Computed values

According to HSE06@PBE, alpha-gallium sesquioxide ((11-20) plane strained biaxially by -1.5%) has a computed minimum direct band gap of 4.284 eV. When unstrained Ga2O3 (corundum, R-3c) is measured, the smallest direct gap is 5.32 eV.
At the MACE-MPA-0 (machine-learned potential) level, ordered YTa0.5Nb0.5O4 [C2] ((010) plane strained biaxially by +0.75%) shows a strain energy of 1.363 meV/atom and a direction-averaged in-plane stress σ_ip (positive for tension) of 2.261 GPa.
At the PBE0@PBE level, PbGa2O4 [Cc] shows a computed minimum direct band gap of 5.527 eV.
At the LDA level, MoTeO6 [Pmn2_1] (remark: doubtful: it includes the strain energy of another functional's geometry) shows a ΔE_f of -1.46 eV per atom.
At the r2SCAN+rVV10 level, fcc cobalt metal shows an electronic density of states near the Fermi level (within about 0.2 eV) of 0.647 states/eV per atom, a mean Fermi velocity ⟨v_F⟩ of 5.395 10⁵ m/s, a spin polarization near the Fermi level of -61.15 % and a largest local magnetic moment (spin contribution) of 1.869 Bohr magnetons. In experiments on Co (cubic close-packed (fcc), nanocrystalline, Fm-3m), the ordered moment is 1.8 μB (film, 21.6 nm, for Co, 300 K, SQUID magnetometry).
According to PBE, Na4AuCuP2 [C2/m] (+3% biaxial strain in the (100) plane) has a cell volume per atom of 21.7 Å^3/atom.
According to PBE, PbCdS2 [I4/mcm] (at 3 GPa) (remark: doubtful: the gap is so narrow that the bands may be crossed or inverted) has a computed minimum direct band gap of 0.081 eV.
According to PET-MAD-S 1.6 (machine-learned potential), Au2I3 [R-3c] has a cell volume per atom of 31.4 Å^3/atom.
According to MACE-MPA-0 (machine-learned potential), CsRbZrF6 [P-3m1] has a cell volume per atom of 20.5 Å^3/atom.
At the LDA level, KSbS2 [R-3m] (remark: doubtful) shows a m_h* (harmonic average over directions) of 1.206 mₑ.
According to r2SCAN+D3(BJ)-ATM, AlBNP [P3m1] has a cell volume per atom of 11.4 Å^3/atom.
According to r2SCAN+rVV10, LaPt3Ga2 [P6/mmm] (+3% biaxial strain in the (0001) plane, other dimensions held) has an electronic density of states near the Fermi level (within about 0.2 eV) of 0.367 states/eV per atom, a strain energy of 33.82 meV/atom and a direction-averaged in-plane stress σ_ip (positive for tension) of 9.255 GPa.
According to PBEsol, TaNb2VO10 [Amm2] ((100) plane strained biaxially by +2%) has a distance from oxygen to the furthest atom in its first coordination sphere of 2.000 Å and an out-of-plane strain ε_⊥ for the (100) orientation of -0.125 %.
At the HSE06+D4 level, SrAuAs [P6_3/mmc] ((10-10) plane strained biaxially by -3%) shows a computed bandgap energy of 0.00 eV.
According to r2SCAN+D3(BJ), VSnS2Se2 [P3m1] (+1.6% biaxial strain in the (0001) plane, other dimensions held) has an average distance from each atom to its closest neighbor of 2.532 Å, a min. V–1NN distance of 2.404 Å and a distance from vanadium to the furthest atom in its first coordination sphere of 2.593 Å.
According to MACE-MPA-0 (machine-learned potential), PbSi2Ge3 [Cm] has a cell volume per atom of 24.6 Å^3/atom.
According to PBE, strontium tin oxide (SrSnO3) [Imma] (uniaxial strain ∥ [100]: +0.8%) has a lattice parameter along the a axis of 5.839 Å, a lattice parameter b of 8.147 Å, a lattice parameter c of 5.826 Å, a density ρ of 6.096 g cm⁻³, an average distance from each atom to its closest neighbor of 2.175 Å and a min. O–1NN distance of 2.089 Å. Experimentally, unstrained SrSnO3 (orthorhombic, Pnma) has a density of 6.56 g/cm³ (powder, X-ray density).
At the PBEsol level, RuPtAgAl [P-43m] (remark: doubtful) shows a magnetization M of 0.10 μB/atom.
According to Stillinger-Weber (force field), ordered Cd0.6Zn0.4S0.6Se0.4 [Cm] has an isotropic shear modulus μ (Hill approximation) of 32.99 GPa, an E_VRH of 84.55 GPa, a ν (Hill average) of 0.281, a polycrystalline P-wave velocity of 4.642 km/s, a shear sound speed (polycrystalline) of 2.560 km/s and a Debye temperature from elastic constants of 295.2 K.
According to GW (G₀W₀@PBE), Cu2CN2 [I4/mmm] (-2.25% (100) biaxial strain, out-of-plane dimension fixed) has a computed bandgap energy of 1.02 eV.
At the PBE+U level, CsGd2Ag3Te5 [Cmcm] shows a ΔE_f of -1.08 eV per atom.
According to PBE, ordered Ga0.5Al0.5As [P3m1] has a cell volume per atom of 23.6 Å^3/atom.
At the rev-vdW-DF2 level, BP [P-6m2] (remark: without LO-TO splitting) shows a top zone-centre optical mode of 964 cm⁻¹. In the lab, BP (zinc blende, F-43m) shows a highest zone-centre phonon of 794 cm⁻¹ (300 K, Raman scattering).
At the PBE level, cesium hexabromostannate(IV) (Cs2SnBr6) [Fm-3m] (at the lattice parameters of Cs2SnI6) shows a computed bandgap energy of 1.77 eV.
According to PBE, caesium lead triiodide (CsPbI3) [Pm-3m] has an isotropic shear modulus μ (Hill approximation) of 7.10 GPa, an E_VRH of 18.44 GPa, a C11 of 35.03 GPa, a C12 of 5.37 GPa and a C44 of 4.12 GPa.
According to r2SCAN, Ti2MoPtSi4 [Pm] (+3% biaxial strain in the (001) plane) has a strain energy of 7.773 meV/atom and a direction-averaged in-plane stress σ_ip (positive for tension) of 2.389 GPa.
At the PBEsol level, NbReS4 [P-6m2] shows an electronic density of states near the Fermi level (within about 0.2 eV) of 0.730 states/eV per atom.
At the PET-MAD-S 1.6 (machine-learned potential) level, Sc5YN6 [C2/m] shows a cell volume per atom of 11.9 Å^3/atom.
According to PET-OMat-S (machine-learned potential), ordered Hf0.375Zr0.125Ti0.5Si [Pm] has a frequency of the lowest Γ-point optical mode (negative values denote imaginary frequencies) of 95.51 cm⁻¹.
At the LDA level, cuprite (red copper oxide) (sheared by +6.75% between the [001] and [110] axes) shows a computed minimum direct band gap of 0.551 eV. Measurements on unstrained Cu2O (cuprite, Pn-3m) find a band gap of 2.0 eV.
At the PBEsol level, SnMoO5 [Amm2] (at 10 GPa) shows a distance from tin to the furthest atom in its first coordination sphere of 2.098 Å and a volume change of -5.266 %.
According to PBEsol, CuCo2BiO4 [C2/m] (remark: without LO-TO splitting) has a top zone-centre optical mode of 629 cm⁻¹.